Calculated properties

According to GGA-PBE, cubic PtSbSe in P2_13, No. 198 has a magnetic moment of 0.00 μB/atom.

According to PBE force theorem, tetragonal SrMn2Si2 in I4/mmm, No. 139 (transition: Néel) has a Curie-Weiss temperature by the force theorem of 706 K.

At the r2SCAN meta-GGA level, Ba2SiO4 in P-3m1 shows a magnetic moment of 0.00 μB/atom.

According to GGA-PBE, tetragonal MnSO4 (manganous sulfate) in I4_1/amd, No. 141 has a largest atomic moment of 4.31 μB, a magnetisation of 0.00 T and a lead of parallel spins over the best other order of -16 meV per magnetic atom. As measured, MnSO4 (CrVO4 type) has an ordered moment of 4.8 μB (for Mn, neutron diffraction).

According to r2SCAN meta-GGA, monoclinic KCoPt3O8 in Cm, No. 8 (spin polarization neglected) has a density of 8.98 g/cm³ and a cohesive energy of 4.44 eV/atom.

According to Boltzmann equation in PET-OMat (on a structure that the potential relaxed and DFT didn't), hexagonal AcI3 (actinium(III) iodide) in P6_3/m, No. 176 (temperature: 200) has a mean lattice thermal conductivity at 200 K by the Boltzmann equation in a learned potential of 1.00 W/(m K), a lattice thermal conductivity in its best direction at 200 K by the Boltzmann equation in a learned potential of 1.50 W/(m K), a lattice thermal conductivity in its worst direction at 200 K by the Boltzmann equation in a learned potential of 0.70 W/(m K), a ratio of the best direction's lattice thermal conductivity to the worst's at 200 K by the Boltzmann equation in a learned potential of 2.13, a mean lattice thermal conductivity with one isotope of each element at 200 K by the Boltzmann equation in a learned potential of 1.00 W/(m K) and a mean width of the phonons, as a share of their frequency, at 200 K by the Boltzmann equation in a learned potential of 2.2 %.

According to r2SCAN meta-GGA, tetragonal TiCuAs in P4/nmm, No. 129 has a formation energy of -0.59 eV/atom.

According to PBEsol+U+V (U and V by linear response), monoclinic MgMnCl4 in P2/m, No. 10 (element: Mn) has a largest moment of an atom by PBEsol+U+V of 4.48 μB.

At the GGA-PBE level, hexagonal TiMnNi2Ga2 in P6_3/mmc, No. 194 shows a density of 7.49 g/cm³, an energy above competing phases of 17 meV/atom, a cohesive energy of 4.39 eV/atom and a states at Fermi level of 0.53 per eV per atom.

At the r2SCAN meta-GGA level, hexagonal SrHgPb in P6_3mc, No. 186 shows a magnetic moment of 0.00 μB/atom.

At the r2SCAN meta-GGA level, TaV3B6C2 in P6/mmm shows a magnetic moment of 0.08 μB/atom.

At the r²SCAN+rVV10 level, rhombohedral SnClF (stannous chlorofluoride) in R-3, No. 148 shows a magnetic moment of 0.00 μB/atom.

At the r2SCAN meta-GGA level, A15 V3Al shows a formation energy of -0.18 eV/atom.

According to GGA-PBE, hexagonal ThAs2O7 in P6_3/mmc, No. 194 has a volume of 22.4 Å³/atom.

According to r2SCAN meta-GGA, orthorhombic Li2Mg3Mn2N4 in Pmm2, No. 25 has a density of 3.32 g/cm³, an energy above competing phases of 148 meV/atom and a cohesive energy of 3.68 eV/atom.

At the r2SCAN meta-GGA level, Ir2P3H9 in R32 shows a magnetic moment of 0.00 μB/atom.

According to r2SCAN meta-GGA, TlSe-type thallium indium selenide has a volume of 28.9 Å³/atom. In the lab, it shows a volume of 27.90 Å³/atom (diffraction).

At the r²SCAN+rVV10 level, tetragonal Ta2WReS2 in P4mm, No. 99 shows a density of 13.53 g/cm³, an energy above competing phases of 347 meV/atom, a cohesive energy of 7.00 eV/atom and a states at Fermi level of 0.69 per eV per atom.

At the r²SCAN+rVV10 level, monoclinic Na2Tl10O5Cl2 in P2/m, No. 10 shows a density of 8.39 g/cm³, an energy above competing phases of 51 meV/atom and a cohesive energy of 3.18 eV/atom.

According to r²SCANh, BiHfO3Br in C2/m has a calculated band gap of 3.98 eV.

At the r2SCAN meta-GGA level, hexagonal TiAuIn in P-62m, No. 189 shows a volume of 18.8 Å³/atom.

At the r2SCAN meta-GGA level, hexagonal ZrTcSi in P-62m, No. 189 shows a density of 7.51 g/cm³, a cohesive energy of 6.49 eV/atom and a states at Fermi level of 0.296 per eV per atom.

According to HSE06 hybrid DFT, double perovskite Ba2MnMoO6 in Fm-3m has a formation energy of -2.50 eV/atom.

At the r2SCAN meta-GGA level, EuRe4B4 in P42/n shows a magnetic moment of 0.75 μB/atom.

According to r²SCANh, CaMgSn in F-43m has a calculated least direct gap of 1.98 eV and a density of 3.35 g/cm³.

According to GGA-PBE, U3Ir3Sb4 in I-43d has a volume of 22.3 Å³/atom.

At the HSE06 hybrid DFT level, SrBe2F6 in I4/mcm shows a calculated band gap of 9.78 eV.

At the GGA-PBE level, tetragonal CaSb2O6 (calcium metaantimonate) in P4_2/mnm, No. 136 shows a magnetic moment of 0.00 μB/atom.

At the PET-MAD level, hexagonal NbNi2Be3 in P6/mmm, No. 191 (temperature: 1600) shows a mean linear thermal expansion from 300 K to 1600 K in dynamics under a universal potential of 11.8 10⁻⁶/K and a largest less least expansion among the cell's axes, from 300 K to 1600 K, in dynamics under a universal potential of 9.4 10⁻⁶/K.

At the HSE06 hybrid DFT level, BaZrSe3 in Pnma shows a calculated least direct gap of 1.35 eV.

According to HSE06 hybrid DFT, M'-type thulium orthotantalate (remark: 4f levels left out) has a calculated band gap of 5.91 eV.

At the r²SCAN+U level, orthorhombic RbTiF5 in Imma, No. 74 shows a volume of 16.5 Å³/atom.